{"compound": "Mg2Cd2HgSe5", "space_group": "R3m", "method": "DFT (PBEsol)", "harmonic average of the effective mass of holes over crystal directions [m_e]": 0.161}
{"compound": "RuAl (ruthenium aluminide)", "space_group": "P-6m2, no. 187", "method": "SevenNet-l3i5 (machine-learned potential)", "lowest zone-center optical phonon frequency (negative if imaginary) [1/cm]": 226.8}
{"compound": "FeCo3", "space_group": "Pmmm", "method": "WC", "electronic density of states near the Fermi level (within about 0.2 eV) [states/eV per atom]": 0.966, "mean Fermi speed [10⁵ m/s]": 3.151, "spin polarization near EF [%]": -61.22, "largest atomic spin magnetic moment [μ_B]": 2.545}
{"compound": "MgAg2 intermetallic", "space_group": "Cmcm, no. 63", "system": "under 12 GPa pressure", "method": "MACE-MPA-0 (machine-learned potential)", "cell volume per atom [Å³ per atom]": 16.1}
{"compound": "ordered Sn0.5Si0.5O2", "space_group": "P21, no. 4", "method": "B3LYP", "computed Eg^dir [eV]": 5.244}
{"compound": "CoNi2Cu", "space_group": "R3m", "method": "MACE-MPA-0 (machine-learned potential)", "cell volume per atom [Å³ per atom]": 11.2}
{"compound": "Mn2PCl", "space_group": "P3m1", "system": "spins alternating (11-20) planes", "method": "DFT (PBEsol)", "cell volume per atom [Å³ per atom]": 14.5}
{"compound": "Ga7N3As3P", "space_group": "R3m, no. 160", "method": "MACE-MPA-0 (machine-learned potential)", "ΔEf [eV per atom]": -0.16}
{"compound": "thallium lead bromide (TlPbBr3)", "space_group": "Pm-3m, no. 221", "method": "revPBE+D3(BJ)", "computed VBM–CBM gap [eV]": 1.43}
{"compound": "NbN (niobium mononitride)", "space_group": "Fm-3m, no. 225", "method": "DFT (PBE)", "electronic density of states near the Fermi level (within about 0.2 eV) [states/eV per atom]": 0.501, "mean Fermi speed [10⁵ m/s]": 8.146}
{"compound": "ordered Sc0.75In0.25N", "space_group": "Pm-3m, no. 221", "system": "(001) plane strained biaxially by -0.8%", "method": "DFT (PBE)", "density [g/cm³]": 5.369, "mean distance to the closest neighbouring atom [Å]": 2.268, "shortest center-to-vertex distance in the Sc coordination polyhedron [Å]": 2.268, "d_max from Sc to its first coordination shell [Å]": 2.299, "strain along the (001) plane normal [%]": 0.563}
{"compound": "ordered BiAsSe0.5Te2.5", "system": "two-dimensional (2D) nanosheet", "method": "DFT (PBEsol)", "remark": "doubtful", "VBM depth below vacuum [eV]": 4.93}
{"compound": "ZnSiN2 (zinc silicon nitride)", "space_group": "R3m, no. 160", "method": "PET-OMat-S (machine-learned potential)", "cell volume per atom [Å³ per atom]": 10.8}
{"compound": "ordered Na0.8Li0.2F", "space_group": "R-3m, no. 166", "system": "-0.5% [0001] uniaxial strain", "method": "DFT (PBEsol)", "lattice parameter along the a axis [Å]": 3.200, "lattice parameter c [Å]": 39.21, "density [g/cm³]": 2.777, "mean distance to the closest neighbouring atom [Å]": 2.250, "shortest center-to-vertex distance in the Na coordination polyhedron [Å]": 2.294, "d_max from Na to its first coordination shell [Å]": 2.295}
{"compound": "stannite-type copper zinc tin sulfide", "system": "-0.8% [001] uniaxial strain", "lab value": "unstrained Cu2ZnSnS4 (I-4): volume = 20.02 Å³/atom (293 K, diffraction)", "method": "MACE-MPA-0+D3(BJ) (machine-learned potential)", "cell volume per atom [Å³ per atom]": 19.6}
{"compound": "ordered W0.5Mo0.5Te2", "space_group": "P-6m2, no. 187", "system": "(0001) plane strained biaxially by +1.6%", "method": "HSE06@PBE", "computed VBM–CBM gap [eV]": 1.05}
{"compound": "Fe3Ni3Se8", "space_group": "C2/m", "system": "-4.5% biaxial strain in the (001) plane", "method": "MACE-MPA-0 (machine-learned potential)", "E_strain [meV per atom]": 27.83, "mean in-plane stress σ∥ (positive = tensile) [GPa]": -6.481}
{"compound": "InAl2GaPAs3", "space_group": "Pm", "system": "+0.5% biaxial strain in the (001) plane", "method": "DFT (PBEsol)", "d_max from P to its first coordination shell [Å]": 2.548, "strain along the (001) plane normal [%]": -0.285}
{"compound": "magnesium osmium oxide (MgOsO3)", "space_group": "R-3, no. 148", "method": "DFT (PBEsol)", "density [g/cm³]": 8.525, "mean distance to the closest neighbouring atom [Å]": 1.980, "lattice parameter c [Å]": 15.13, "Os-site bond length averaged over the 6 nearest neighbours [Å]": 2.018}
{"compound": "half-Heusler yttrium platinum bismuthide", "system": "-0.8% [001] uniaxial strain", "method": "MACE-MPA-0+D3(BJ) (machine-learned potential)", "remark": "without LO-TO splitting", "highest Γ-point phonon frequency [1/cm]": 161}
{"compound": "Bi2Te2Se", "system": "two-dimensional (2D) nanosheet, +3% in-plane biaxial strain", "method": "DFT (PBE)", "conduction-band effective mass [m_e]": 0.09}
{"compound": "manganese cobalt silver oxide (Mn3CoAg3O8)", "space_group": "P-1, no. 2", "method": "PBE+U", "largest atomic spin magnetic moment [μ_B]": 3.910}
{"compound": "In2GaAl2P5", "space_group": "Cm", "method": "GFN1-xTB (tight binding)", "remark": "without LO-TO splitting", "highest Γ-point phonon frequency [1/cm]": 397}
{"compound": "hexagonal tungsten(VI) oxide", "space_group": "P6/mmm, no. 191", "method": "DFT (PBE)", "total energy with respect to the P4/nmm structure [meV per atom]": 26.03}
{"compound": "Co2PtPd intermetallic", "space_group": "Cmmm, no. 65", "system": "-1% [001] uniaxial strain", "method": "EAM (force field)", "cell volume per atom [Å³ per atom]": 12.9}
{"compound": "WMoS2Se2", "space_group": "Cm", "system": "-0.5% biaxial strain in the (100) plane", "method": "PBE+D3(BJ)", "E_strain [meV per atom]": 0.867, "mean in-plane stress σ∥ (positive = tensile) [GPa]": -1.309}
{"compound": "layered lithium nickelate", "space_group": "R-3m, no. 166", "method": "PW91", "magnetization M [Bohr magnetons per atom]": 0.25}
{"compound": "Ba3ZrSn2O9", "space_group": "P-3m1", "method": "r2SCAN meta-GGA", "cell volume per atom [Å³ per atom]": 14.3}
{"compound": "cubic palladium disulfide", "method": "DFT (PBE)", "electronic density of states near the Fermi level (within about 0.4 eV) [states/eV per atom]": 0.561}
{"compound": "RuCoSi4", "space_group": "R-3m", "system": "at 6 GPa", "method": "r2SCAN meta-GGA", "ΔV/V0 [%]": -2.920}
{"compound": "titanium nickel silicide (Ti7NiSi8)", "space_group": "Cm, no. 8", "system": "(100) plane strained biaxially by +1.6%", "method": "DFT (PBEsol)", "electronic density of states near the Fermi level (within about 0.4 eV) [states/eV per atom]": 0.523, "E_strain [meV per atom]": 5.736, "mean in-plane stress σ∥ (positive = tensile) [GPa]": 4.125}
{"compound": "gallium aluminum arsenide (GaAl2As3)", "space_group": "Imm2, no. 44", "method": "DFT (PBE)", "remark": "without LO-TO splitting", "highest Γ-point phonon frequency [1/cm]": 347}